With vdW-DF3-opt2, we obtain for Bi<sub>2</sub>Se<sub>3</sub> in P-3c1, trigonal a theoretical density of 7.19 g/cc and a signed distance to the hull of all other phases (positive above) of 17 meV atom⁻¹. In the lab, Bi2Se3 (hexagonal, R-3m) shows a density of 7.5 g/cm³ (298 K).

With r²SCAN+rVV10, we obtain for Al<sub>3</sub>AsS<sub>3</sub> in Pc, monoclinic a theoretical density of 2.70 g/cc, a signed distance to the hull of all other phases (positive above) of 28 meV atom⁻¹ and an atomisation energy per atom of 4.41 eV per atom.

Calculations on Y<sub>7</sub>ThN<sub>8</sub> in Fm-3m, cubic with r²SCAN yield a modulus of rigidity of 120 GPa and a Young modulus of 292 GPa.

With HSE, we obtain for GaAl3O6 in Cm a calculated smallest direct gap of 4.76 eV, a theoretical density of 4.27 g/cc and a signed distance to the hull of all other phases (positive above) of 38 meV atom⁻¹. When GaAl3O6 (alloy, R-3c) is measured, the band gap is 7.88 eV (film, XPS energy-loss onset).

With r²SCAN+rVV10, we obtain for SnP<sub>3</sub> in R-3m, rhombohedral a net magnetization of 0.0 μB per atom.

Calculations on Na<sub>3</sub>Al(HPO<sub>4</sub>)(PO<sub>4</sub>)(OH) in C2/m, monoclinic with r²SCAN yield an average volume per atom of 11 Å3/atom.

With r²SCAN, we obtain for a (100)-oriented surface of NaCu<sub>4</sub>Zn<sub>5</sub>Sn<sub>2</sub> in P4/mbm, tetragonal a surface energy of 0.8 J m-2.

With r²SCAN+rVV10, we obtain for RaAc<sub>11</sub>Sb<sub>4</sub>Te<sub>8</sub> in P-3m1, trigonal a bulk modulus K of 53 GPa.

Calculations on CrSn<sub>3</sub>Ge<sub>12</sub>Te<sub>16</sub> in R3m, rhombohedral with r²SCAN yield an average volume per atom of 29 Å3/atom.

With r²SCAN, we obtain for KVO<sub>2</sub> in R-3m, rhombohedral a theoretical density of 4.13 g/cc, a signed distance to the hull of all other phases (positive above) of 65 meV atom⁻¹ and an atomisation energy per atom of 5.07 eV per atom.

With r²SCAN, we obtain for Ni<sub>2</sub>Sb in P-3m1, trigonal an average volume per atom of 17 Å3/atom.

Calculations on AgTaMoS<sub>4</sub> in Cmcm, orthorhombic with r²SCAN+rVV10 yield an average volume per atom of 19 Å3/atom.

Calculations on AlSiAsO<sub>6</sub> in P4<sub>2</sub>nm, tetragonal with HSE yield a calculated bandgap of 4.7 eV.

Calculations on barium erbium niobate (Ba2ErNbO6) in I4/m with r²SCAN yield an average volume per atom of 15 Å3/atom.

With HSE, we obtain for HgZn<sub>6</sub>O<sub>7</sub> in P2<sub>1</sub>, monoclinic a net magnetization of 0.0 μB per atom.

With RPBE, we obtain for NaTi<sub>5</sub>O<sub>4</sub> in P-3m1, trigonal (compare: mixture) a V<sub>RPBE</sub> of 12.00 Å3/atom and a ΔE<sub>f</sub> (RPBE) of -1.899 eV per atom.